First-principles data

Calculations on F9 Sc2 Y1 in Cmmm with PET-MAD-S 1.6 (machine-learned potential) (remark: without LO-TO splitting) yield an ω_max(Γ) of 627 cm-1.
Calculations on InScGaAlO6 in R3 with SCAN yield a me* of 0.36 m_0.
With r2SCAN, we obtain for Al2 C4 Mo3 Ti3 in P3m1 (P = 10 GPa) a length of lattice vector a of 2.988 Å, a unit-cell parameter c of 18.37 Å, a calculated density of 6.238 g cm⁻³, a ⟨dNN⟩ of 2.193 Å, a shortest C–neighbor distance in the first coordination shell of 2.051 Å and a longest C bond length in the first coordination shell of 2.193 Å.
With TPSS, we obtain for AuGaS2 in P3m1 a DOS near EF (about ±0.2 eV) of 0.138 states/eV per atom.
With PBEsol, we obtain for Mg3ZnO4 in Cmmm an energy relative to the R-3m phase of -3.08 meV per atom.
With PBEsol, we obtain for Al3BN4 in P-43m (+2.4% biaxial strain in the (001) plane) a harmonic mean of the directional hole effective masses of 0.791 m_0, a strain energy per atom of 10.83 meV per atom and a ⟨σ∥⟩ (tension positive) of 7.675 GPa.
Calculations on Ge1 Si5 in I-4m2 (-1.5% (110) biaxial strain) with r2SCANh yield a calculated lowest direct band-gap energy E_dir of 1.063 eV.
With LDA, we obtain for Se3 Si1 Zn1 in Cm a calculated lowest direct band-gap energy E_dir of 0.330 eV.
With PBE+D3(BJ), we obtain for Mo1 Sn1 Te4 in P2_1/m (P = 4 GPa) a length of lattice vector a of 6.328 Å, a calculated density of 8.113 g cm⁻³ and a longest Sn bond length in the first coordination shell of 3.227 Å.
Calculations on PdNi3Ge4 in Pm with revPBE yield an enthalpy of formation of -0.25 eV atom⁻¹.
When unstrained Al1 O4 V2 (Fd-3m) is measured, the volume is 9.82 Å³/atom (diffraction). Calculations on Al1 O4 V2 in I4_1/amd (-1.5% (001) biaxial strain) with PBE yield a volume per atom of 10.0 Å³ per atom.
Measurements on LiAlO2 (P41212) find a volume of 10.43 Å³/atom (345 K, diffraction). With PBEsol, we obtain for lithium aluminate (LiAlO2) in P3m1 a volume per atom of 10.0 Å³ per atom.
Calculations on SnGe5 in P3m1 (at 1.5 GPa) with PBE yield a DOS near EF (about ±0.2 eV) of 0.055 states/eV per atom.
With PBE, we obtain for ferruccite (NaBF4) in Cmcm (+1% biaxial strain in the (100) plane) a calculated band gap of 7.95 eV.
Calculations on C3 Mo2 W1 in P-6m2 with PET-OMAD-S (machine-learned potential) (remark: without LO-TO splitting) yield an ω_max(Γ) of 724 cm-1.
Calculations on Ni1 Pd1 Pt2 Si4 in Pm (+2% [001] uniaxial strain, lateral dimensions fixed) with PBE yield a calculated band gap of 0.00 eV.